Simulation summary

At the DFT-r2SCAN level, vanadium incorporated on the Ta sublattice in cubic double perovskite TaAlSr2O6 (on 1 of 4 sublattice sites) shows a length of lattice vector a of 7.749 Å, a mean dopant–neighbour distance over the 6 closest atoms of 1.899 Å and a ΔV_atom/V_atom of -1.724 %.

According to DFT-r2SCAN, Ge incorporated on the Sc sublattice in thortveitite-type Sc2Si2O7 (on 1 of 6 sublattice sites) has a length of lattice vector a of 6.536 Å, a cell parameter along the b axis of 8.499 Å, a c-axis length of 4.670 Å, a mean dopant–neighbour distance over the 6 closest atoms of 2.118 Å and a ΔV_atom/V_atom of -0.461 %.

At the DFT-r2SCAN level, stannite ZnCu2GeTe4 shows a length of lattice vector a of 6.032 Å and a c-axis length of 11.97 Å. In experiments on it, a = 5.954 Å (reported as stannite, Cu/Zn disorder likely, X-ray diffraction).

At the r2SCAN+rVV10 level, Se incorporated on the I sublattice (site 2 of 4) in orthorhombic MoI3 in Pmmn (on 1 of 24 sublattice sites) shows a length of lattice vector a of 6.501 Å, a cell parameter along the b axis of 12.31 Å, a c-axis length of 7.116 Å, a mean dopant–neighbour distance over the 2 closest atoms of 2.451 Å and a ΔV_atom/V_atom of -0.935 %.

At the DFT-r2SCAN level, hexagonal Ga4Nb5 in P6_3/mcm shows a length of lattice vector a of 7.958 Å and a c-axis length of 5.437 Å. In the lab, Ga4Nb5 (P63/mcm) shows a = 7.963, c = 5.411 Å (Ga4Ti5 type).

According to DFT-r2SCAN, F incorporated on the N sublattice (site 1 of 2) in gamma-Nb4N3 (on 1 of 15 sublattice sites) has a length of lattice vector a of 4.425 Å, a c-axis length of 8.600 Å, a mean dopant–neighbour distance over the 6 closest atoms of 2.420 Å and a ΔV_atom/V_atom of 1.170 %.

According to DFT-r2SCAN, orthorhombic IrPdTe3 in Cmc2_1 has a length of lattice vector a of 4.058 Å, a cell parameter along the b axis of 20.96 Å, a c-axis length of 5.514 Å, a ρ_calc of 9.649 g cm⁻³, an average nearest-neighbor distance of 2.674 Å and a separation of the closest pair of atoms of 2.647 Å.

At the DFT-r2SCAN level, YNiGe in Pnma shows a length of lattice vector a of 6.931 Å, a cell parameter along the b axis of 4.209 Å and a c-axis length of 7.251 Å. Measurements on it find a = 6.9, b = 4.203, c = 7.287 Å (Guinier powder X-ray diffraction, on the paper's own axes).

According to DFT-r2SCAN, Ag incorporated on the Au sublattice in rhombohedral Ga2Zn2Au2Ca in R-3m (25% Ag doping) (remark: doubtful: differences from other cells or methods may come from unequal k-meshes, smearings or other settings) has a length of lattice vector a of 4.387 Å, a c-axis length of 24.21 Å and a ΔV_atom/V_atom of -0.059 %.

At the DFT-r2SCAN level, Ta substituting for Ti (next to 6 Ga, 2 Ti and 4 Zn) in Ti5Zn2Ga5 in C2/m (10% Ta) shows a length of lattice vector a of 13.66 Å, a cell parameter along the b axis of 4.081 Å, a c-axis length of 8.511 Å, a mean dopant–neighbour distance over the 12 closest atoms of 2.812 Å and a ΔV_atom/V_atom of 0.204 %.

According to DFT-HSE06, Sn incorporated on the Mo sublattice in beta-MoZnO4 (on 1 of 4 sublattice sites) has a length of lattice vector a of 4.709 Å, a cell parameter along the b axis of 5.789 Å, a c-axis length of 4.996 Å, a mean dopant–neighbour distance over the 4 closest atoms of 2.021 Å and a ΔV_atom/V_atom of 3.225 %.

According to DFT-PBEsol, Zr incorporated on the Hf sublattice in tetragonal Ga2CuIr2FeHf2 in P-4m2 (25% Zr doping) (remark: doubtful: the k-mesh, or the interpolation on it, may be too coarse) has a length of lattice vector a of 4.385 Å and a c-axis length of 6.149 Å.

At the DFT-r2SCAN level, Ni incorporated on the Co sublattice in cubic CoRuHfSc in F-43m (on 1 of 8 sublattice sites) (remark: doubtful: the cells may be in different spin or electronic states, so their differences needn't come from the stated change) shows a length of lattice vector a of 6.366 Å, a mean dopant–neighbour distance over the 8 closest atoms of 2.771 Å and a ΔV_atom/V_atom of 1.458 %.

According to DFT-PBEsol, Ge substituting for In in HfCoPtIn in R3m (1 in 8) has a length of lattice vector a of 4.503 Å, a c-axis length of 11.01 Å, a mean dopant–neighbour distance over the 8 closest atoms of 2.650 Å and a ΔV_atom/V_atom of -0.914 %.

At the DFT-r2SCAN level, Co incorporated on the Ru sublattice (site 4 of 5) in hexagonal IrRu4 in P-6m2 (4.17% Co doping) shows a length of lattice vector a of 2.706 Å, a c-axis length of 21.44 Å, a mean dopant–neighbour distance over the 12 closest atoms of 2.651 Å and a ΔV_atom/V_atom of -0.786 %.

According to DFT-HSE06, tetragonal ordered Rb0.8K0.2I in I4/mmm has a length of lattice vector a of 5.229 Å, a c-axis length of 36.92 Å, a ρ_calc of 3.341 g cm⁻³, an average nearest-neighbor distance of 3.659 Å and a separation of the closest pair of atoms of 3.609 Å.